Q: What does PET-OMat-S (machine-learned potential) give for cubic In3 Pu1 (Pm-3m, No. 221)?
A: The formation energy is -0.28 eV/atom.

Q: What does optB86b-vdW give for trigonal Cu1 In2 Pd3 (P3m1, No. 156) (remark: doubtful: it includes the strain energy of another functional's geometry)?
A: The formation energy is -0.12 eV/atom.

Task: estimate the SevenNet-l3i5 (machine-learned potential) result for rhombohedral Pb3 S4 Se4 W1 (R3m, No. 160) (remark: doubtful: it relaxed to a cell whose proportions differ from the given one's by over 8%; without LO-TO splitting).
Answer: highest zone-center phonon 344 cm-1

Q: What does HSE06 give for orthorhombic F5 Fr1 Mn1 Tl1 (Pmmm, No. 47)?
A: The transverse speed of sound in a polycrystal is 1.314 km/s and the elastic Debye temperature is 156.8 K.

Task: estimate the EAM (force field) result for Ti2W3Ni (C2) (at 4 GPa) (remark: doubtful).
Answer: volume 15.7 Å³/atom

Task: estimate the PET-OMat-S (machine-learned potential) result for tetragonal Re8 V1 (I4/mmm, No. 139).
Answer: formation energy 0.16 eV/atom

Q: What does SCAN give for orthorhombic O1 Pb2 S1 (Pmma, No. 51)?
A: The calculated band gap is 0.00 eV.

Task: estimate the BEEF-vdW result for tetragonal Hf3 Pd5 (P4/mmm, No. 123).
Answer: elastic constant C33 238.6 GPa, elastic constant C44 52.88 GPa, Poisson's ratio (Hill average) 0.347, longitudinal speed of sound in a polycrystal 4.191 km/s, transverse speed of sound in a polycrystal 2.031 km/s and elastic Debye temperature 260.8 K

Q: What does WC give for tetragonal Ga1 La2 Ni4 Si3 (P-4m2, No. 115)?
A: The density of states within about 0.2 eV of the Fermi level is 0.725 states/eV per atom.

Q: What does r2SCAN-L give for Ba2Mn2O5 (P4/mmm) (remark: not the ground state)?
A: The volume is 14.0 Å³/atom.

Q: What does SCAN give for tetragonal Hf2 Pd12 Sc1 Ti1 (I4/mmm, No. 139)?
A: The density of states within about 0.4 eV of the Fermi level is 0.171 states/eV per atom.

Task: estimate the r2SCAN result for monoclinic Au1 Cl4 Na1 (C2/c, No. 15).
Answer: volume 26.1 Å³/atom
In the lab, Au1 Cl4 Na1 (P21/c) shows a volume of 26.29 Å³/atom (diffraction).

Task: estimate the PET-OMat-S (machine-learned potential) result for L21 MnCo<sub>2</sub>Ge (+3% equibiaxial strain in (001)).
Answer: volume 12.1 Å³/atom

Task: estimate the r2SCAN result for triclinic Rb2 Sb2 Se3 Te1 (P1, No. 1).
Answer: electron effective mass 0.48 m_e

Task: estimate the PBEsol result for orthorhombic Co2 O3 Sr1 (Cmmm, No. 65) (shear strain of +1.12% between the [001] and [010] directions) (remark: doubtful).
Answer: largest spin moment on one atom 1.162 μB

Task: estimate the PET-OMAD-S (machine-learned potential) result for trigonal Cl6 Mg2 Pb1 (P-31m, No. 162) (+3% equibiaxial strain in (0001)).
Answer: volume 25.3 Å³/atom